DFT results

According to PBEsol, zinc blende SiGe has a volume of 21.3 Å³ per atom.

According to OFR2, MnPt3Ga2 (space group P-3m1, no. 164) (remark: not the ground state) has a volume of 14.7 Å³ per atom.

According to r2SCAN, RbAlGeBr6 (space group P312, no. 149) has a volume of 35.2 Å³ per atom.

At the PET-OMAD-S (machine-learned potential) level, NiAl3 (space group C2/m) shows a volume of 13.8 Å³ per atom.

At the vdW-DF-cx level, LaInAl (space group P6_3/mmc, no. 194) shows a volume of 25.7 Å³ per atom.

According to HSE06, HfSiC2 (space group Pmc2_1, no. 26) has a volume of 12.6 Å³ per atom.

Experiment gives GaSe (P63/mmc) a volume of 24.24 Å³/atom (diffraction). According to r²SCAN+D3(BJ)-ATM, γ′-GaSe has a volume of 24.8 Å³ per atom.

At the HSE06+D3 level, AlFBrI (space group R3m, no. 160) shows a volume of 21.9 Å³ per atom.

According to r2SCAN, SrCaO4 (space group P2/c, no. 13) has a volume of 13.8 Å³ per atom.

At the LDA level, InGaSb2 (space group P3m1) shows a volume of 31.1 Å³ per atom.

According to LDA, KTl3Br4 (space group Pm-3m, no. 221) has a volume of 32.9 Å³ per atom.

At the PBEsol level, chalcopyrite-type CuPN2 (uniaxial strain ∥ [001]: -2.4%) shows a volume of 9.4 Å³ per atom.

According to r2SCAN, BiTeSe (space group C2/m) has a volume of 32.2 Å³ per atom.

According to PBEsol, Na2PbGeSe4 (space group Cm, no. 8) ((010) plane strained biaxially by +1.5%) has a volume of 24.6 Å³ per atom.

At the r2SCAN level, BaMgOS (space group P6_3mc, no. 186) shows a volume of 22.6 Å³ per atom.

In experiments on ZrGeO4 (I41/a), the volume is 10.41 Å³/atom (diffraction). At the HSE06 level, scheelite-type ZrGeO4 shows a volume of 10.4 Å³ per atom.

According to r²SCAN+D4, BaCdOSe (space group P6_3mc, no. 186) ((0001) plane strained biaxially by +0.75%) has a volume of 25.3 Å³ per atom.

According to PET-MAD-S 1.6 (machine-learned potential), HfVCS (space group P-6m2, no. 187) has a volume of 13.2 Å³ per atom.

According to HSE06, RbLiZnS2 (space group C2/c, no. 15) has a volume of 22.6 Å³ per atom.

At the HSEsol level, MoHfTaC3 (space group Imm2, no. 44) shows a volume of 10.9 Å³ per atom.

According to r²SCAN+rVV10, ZrRuCl6 (space group P31m, no. 157) has a volume of 24.5 Å³ per atom.

At the PBEsol level, YNi4Cu (space group F-43m, no. 216) shows a volume of 12.9 Å³ per atom.

At the LDA level, Ba2STe (space group R3m) shows a volume of 47.3 Å³ per atom.

In the lab, RuTe2 (Pnnm) shows a volume of 22.66 Å³/atom (diffraction). At the PBEsol level, marcasite-type RuTe2 (space group Pnnm, no. 58) shows a volume of 22.8 Å³ per atom.

According to rSCAN, MgCdS2 (space group P4/mmm, no. 123) has a volume of 19.1 Å³ per atom.

At the r2SCAN level, Na2TeF6 (space group P-31m, no. 162) shows a volume of 14.4 Å³ per atom.

At the HSE06 level, Cs2NaZnF6 (space group Fm-3m, no. 225) shows a volume of 17.0 Å³ per atom.

According to PBEsol, Zr3Co4Ge4 (space group Immm) (-0.8% biaxial strain in the (001) plane) has a volume of 14.4 Å³ per atom.

According to rVV10, HfSnS2Te2 (space group P-3m1, no. 164) has a volume of 27.1 Å³ per atom.

At the r2SCAN level, TiTa2W3N6 (space group P3m1, no. 156) shows a volume of 10.3 Å³ per atom.

According to HSE06, Cu2ZnIn2Se2S3 (space group Cm, no. 8) has a volume of 22.5 Å³ per atom.

According to PBEsol, NiAlP (space group F-43m, no. 216) has a volume of 13.3 Å³ per atom.